Simulation summary

| Formula | Symmetry | Case | Method | Remark | Result | lab value |
|---|---|---|---|---|---|---|
| FeB-type TiSi (100) surface | - | thickness t = 9.8 Å | LDA | - | electronic density of states near the Fermi level (within about 0.2 eV) 0.611 states/eV per atom | - |
| SnPtS2Se2 | #12 | - | PET-MAD-S 1.6+D3(BJ) (machine-learned potential) | - | volume 22.9 A^3/atom | - |
| W3MoS6Se2 | Cm | sheet, 1 layer | PBE+D3(BJ) | doubtful | ionization energy 5.34 eV | - |
| LuYO3 | P3m1 | (11-20) surface, 7.2 Å film | CHGNet 0.3.0 (machine-learned potential) | - | γ_surf 1.15 J m⁻² | - |
| ordered ZnIn0.5Ga0.5AlO4 | #12 | - | LDA | - | ΔEf -2.38 eV atom⁻¹ | - |
| Zr | - | slab cut parallel to the (11-20) plane, approximately 8 Å thick, with Nb on the outermost Zr sites | WC | - | electronic density of states near the Fermi level (within about 0.2 eV) 1.394 states/eV per atom | - |
| NaCuCo2O4 | #2 | - | rSCAN | - | calculated energy band gap 0.86 eV | - |
| ordered InAs0.75Sb0.25 | #8 | Vac(In)^{0} (site 5 of 6), 32-atom host supercell, chemical potentials taken from the elemental phases | r2SCAN | - | energy of formation 2.99 eV | - |
| In6TeSe3S2 | - | 2D slab | PBE+D4 | doubtful | ionization energy 6.08 eV | - |
| Bi2Sb4Se6Te3 | C2/m | sheet, 1 layer | LDA | - | ionization energy 5.52 eV | - |
| Ta2C | I4/mcm | - | PBEsol | - | volume 12.7 A^3/atom | Ta2C (P-3m1): volume 13.77 Å³/atom (293 K, diffraction) |
| ordered In0.5Ga0.5P | #156 | Ga(In)^{0}, 36 atoms/cell | r2SCAN | - | average outward displacement of the defect's nearest neighbors -0.138 angstrom; maximum host-atom displacement Δr_max 0.147 angstrom | - |
| MgTiO3 | #2 | Vac(O)^{0} (site 2 of 3), 30 atoms/cell | r2SCAN | - | maximum host-atom displacement Δr_max 0.176 angstrom | - |
| CrN | I4/mmm | C substituting for N, 1 in 16 | PBEsol | - | length of lattice vector a 2.879 angstrom; lattice parameter c 4.066 angstrom; doped-site bond distance d_avg, averaged over the 6 nearest neighbours 1.989 angstrom; ΔV_atom/V_atom -0.251 % | - |
| Cd4Hg2STe5 | #156 | Hg(Te)^{0} (site 4 of 5), 36 atoms/cell | PBEsol | - | calculated occupied-unoccupied gap 0.000 eV | - |
| WMoS2Se2 | Cm | sheet, 1 layer | r2SCAN+D3(BJ) | - | average nearest-neighbour interatomic distance 2.446 angstrom; thickness between the outermost atoms 3.361 angstrom; length of lattice vector a 3.234 angstrom; cell length b 5.603 angstrom | - |
| InAlPSb | R3m | (11-20) surface, 6.5 Å film | r2SCAN | - | average nearest-neighbour interatomic distance 2.466 angstrom; film thickness (nucleus to nucleus) 4.919 angstrom; shortest nearest-neighbor distance 2.303 angstrom | - |
| ordered Hf0.5Zr0.5SSe | #8 | 2D slab, number of layers: 1 | LAK | - | electron affinity 5.06 eV | - |
| ordered Sn0.25Ge0.75Te | #8 | - | PBEsol | - | calculated largest eigenvalue gap in the neighborhood of the Fermi level 0.317 eV; calculated occupied-unoccupied gap 0.317 eV | - |
| tetragonal WO3 | #129 | - | GW (G0W0@PBEsol) | - | calculated energy band gap 1.24 eV | WO3 (P21/c): band gap 2.7 eV (indirect) |
| ordered Sn0.375Si0.125Ge0.5 | #156 | Vac(Sn)^{0} (site 3 of 3), 32 atoms/cell | LDA | - | electronic density of states near the Fermi level (within about 0.4 eV) 0.269 states/eV per atom | - |
| ZrPtSi | #62 | Si(Pt)^{0}, 24 atoms/cell | PBE | - | average outward displacement of the defect's nearest neighbors 0.006 angstrom; maximum host-atom displacement Δr_max 0.221 angstrom | - |
| cinnabar-type HgSe (10-10) surface | - | thickness t = 6.1 Å | PBEsol | - | γ_surf 0.34 J m⁻² | - |
| LaSi2TaO8 | #119 | - | PBE | - | calculated Eg (direct) 3.227 eV | - |
| LiGa3 | #221 | - | LDA | - | electronic density of states near the Fermi level (within about 0.4 eV) 0.305 states/eV per atom | - |
| CsPbI2Br perovskite | #123 | - | r2SCAN | - | orientationally averaged effective hole mass (harmonic average) 0.162 mₑ | - |
| Fe2CoNi | Imm2 | (100) surface, 3.7 Å film | LDA | - | total magnetic moment per atom 2.10 Bohr magnetons per atom | - |
| AuCu3Sn4 | P2/m | neutral Sn-on-Cu antisite (site 1 of 3), 32-atom cell, from the pure elements | PBE | - | energy of formation 0.80 eV | - |
| Mo2S3Se | P3m1 | - | HSE06@PBE | - | calculated largest eigenvalue gap in the neighborhood of the Fermi level 1.211 eV; calculated occupied-unoccupied gap 1.211 eV | Mo2S3Se (alloy, P63/mmc): optical gap 1.79 eV (1 layer, photoluminescence) |
| rock-salt HfN | Fm-3m | (001) surface, 11.3 Å film | PBEsol | - | electron work function 2.34 eV | HfN (Fm-3m): work function 3.7 eV |
| HfPtSi (001) surface | #62 | thickness t = 7.5 Å | vdW-DF2 | doubtful: it includes the strain energy of another functional's geometry | γ_surf 1.76 J m⁻² | - |
| Bi2O2Se | I4/mmm | (101) surface, 11.2 Å film | PBE+D3(BJ) | - | electron affinity 3.22 eV | - |